Calculated properties

| formula | space group | case | functional | mean atomic volume [A^3/atom] | experimental value |
|---|---|---|---|---|---|
| CuGaI4 | P2/m | at 3 GPa | r2SCAN+D3(BJ) | 28 | CuGaI4 (I-4) at ambient pressure: volume = 35.91 Å³/atom (diffraction) |
| CdZnSe₂ | R3̄m | - | PET-MAD-S 1.6 (machine-learned potential) | 21 | - |
| InTaO₄ (indium tantalate) | Cmmm | +2% biaxial strain in the (100) plane | PET-MAD-S 1.6 (machine-learned potential) | 13 | unstrained InTaO4 (P2/c): volume = 11.98 Å³/atom (diffraction) |
| diamond cubic Si | Fd-3m | - | CHGNet 0.3.0 (machine-learned potential) | 20 | volume = 20.02 Å³/atom (298 K, diffraction) |
| InAlN₂ | P3m1 | - | LDA | 13 | - |
| Ru₂Pd₂GeSi₃ | Pm | - | PET-OMat-S (machine-learned potential) | 15 | - |
| Au₃In₃N₂Bi₂ | P4mm | - | PBEsol | 21 | - |
| InGaN₂ | I4̄2d | - | GFN1-xTB (tight binding) | 15 | - |
| CaBr2 | P-3m1 | - | PBE+D3(BJ) | 32 | CaBr2 (Pnnm): volume = 32.74 Å³/atom (diffraction) |
| orthorhombic copper germanium selenide | - | - | PBEsol | 21 | Cu2GeSe3 (Cc): volume = 21.48 Å³/atom (293 K, diffraction) |
| CsRbAg₂F₆ | I422 | - | PBEsol | 17 | - |
| Mn2Fe2PdNi11 | Amm2 | -1% biaxial strain in the (100) plane | SevenNet-l3i5 (machine-learned potential) | 11 | - |
| HfTi₂N₃ | C2/m | +1.5% biaxial strain in the (001) plane | PET-OMat-S (machine-learned potential) | 11 | - |
| Cu₂MnSnTe₄ | I4̄2m | - | PBE | 30 | - |
| ZrTi6N7 | R-3m | at 10 GPa | PBE | 10 | - |
| Ta3Mn3Sb2 | Pmm2 | -1.2% biaxial strain in the (010) plane | PBE | 16 | - |